Computed values

## zircon-type VNdO4
HSE results
remark: the highest polar mode's
TO phonon at Γ: 818 cm⁻¹

## B2 CoTi (Pm-3m, cubic)
r2SCAN+D3 results
bulk modulus: 168 GPa
observed: bulk modulus = 154 GPa

## chalcostibite CuSbS2 (Pnma)
PET-MAD, harmonic, on a structure that the potential relaxed and DFT didn't results
remark: without LO-TO splitting
highest zone-center phonon frequency: 327 cm⁻¹
observed: CuSbS2 (chalcostibite, Pnma): highest zone-centre phonon = 335 cm⁻¹ (film, Raman)

## IrSb3 (Im-3, cubic), on the r2SCAN structure
r2SCAN with spin-orbit coupling results
calculated least direct gap: 0.37 eV

## Be (P6_3/mmc, hexagonal)
r2SCAN0 results
remark: without LO-TO splitting
highest zone-center phonon frequency: 727 cm⁻¹

## β-K2SO4-type Tl2SeO4
GGA-PBE results
remark: it relaxed far from the starting structure
formation energy: -0.8 eV per atom
observed: formation enthalpy = -151 kcal/mol (298 K)

## manganocolumbite (Nb2MnO6)
HSE results
remark: of the electrons alone, at long wavelengths
refractive index: 2.18
birefringence: 0.108

## rhombohedral GeTe
LAK results
calculated least direct gap: 1.16 eV

## zinc-blende AlAs (F-43m), on the r2SCAN structure
r2SCAN with independent particles and G0W0's gap, at 589 nm results
refractive index: 2.98
birefringence: 0.000
observed: refractive index = 3.178 (zincblende, 298 K, at band-gap photon energy)

## berthierite (FeSb2S4) (Pnma)
HSEsol results
lattice constant a: 11.382 Å
lattice constant b: 3.746 Å
lattice constant c: 14.143 Å
observed: a = 11.423, b = 3.765, c = 14.174 Å (diffraction, on the paper's own axes)

## ordered GaSn0.5Ge0.5S3 (Fdd2, orthorhombic)
GGA-PBE results
lattice constant a: 7.323 Å
lattice constant b: 45.901 Å
lattice constant c: 12.084 Å
observed: a = 7.229, b = 45.366, c = 11.607 Å (298 K, diffraction, on the paper's own axes)

## 9R-RuBaO3 (R-3m, rhombohedral)
LDA results
net magnetic moment: 0.0 μB per atom
observed: RuBaO3 (3C cubic perovskite, Pm-3m): saturation moment per atom = 0.16 μB

## BiTeI (P3m1, trigonal)
revPBE results
remark: it relaxed far from the starting structure
static dielectric constant: 18

## LaRu4Sb12 (Im-3)
rVV10 results
bulk modulus: 87 GPa
observed: bulk modulus = 98 GPa

## wurtzite-stannite Cu2CdGeS4 (Pmn21)
MS2 results
calculated band gap: 0.7 eV
observed: band gap = 2.05 eV (orthorhombic wurtzite-like, quoted from earlier experiment)

## AlCuTe2 (I-42d, tetragonal)
HSE06+D3 results
calculated band gap: 2.3 eV
observed: band gap = 2.06 eV

## cubic perovskite IrBaO3
r2SCAN+D4 results
lattice constant a: 4.017 Å
observed: a = 4.101 Å (diffraction)

## hexagonal HfB2
vdW-DF2 results
bulk modulus: 232 GPa
observed: bulk modulus = 210 GPa (298 K, derived from measured Young's and shear moduli; common value for TiB2, ZrB2 and HfB2)

## MnSiO3 clinopyroxene
GGA-PBEsol results
bulk modulus: 80 GPa
observed: bulk modulus = 102 GPa (clinopyroxene P21/c)

## fluorite CdF2 (Fm-3m, cubic)
HSE results
volume: 13 Å³ per atom
observed: volume = 13.03 Å³/atom (diffraction)

## cotunnite-type ThS2
LDA results
lattice constant a: 7.153 Å
lattice constant b: 4.194 Å
lattice constant c: 8.510 Å
observed: a = 7.263, b = 4.267, c = 8.617 Å (diffraction, on the paper's own axes)

## FeOCl (Pmmn, orthorhombic)
HSE results
volume: 18 Å³ per atom
observed: volume = 16.47 Å³/atom (diffraction)

## L12 LuPt3 (Pm-3m)
GGA-PBE results
formation energy: -1.0 eV per atom

## rock-salt ThN
HSE results
formation energy: -1.6 eV per atom
observed: formation enthalpy = -93.5 kcal/mol, or -2.03 eV/atom (single crystal, 298 K)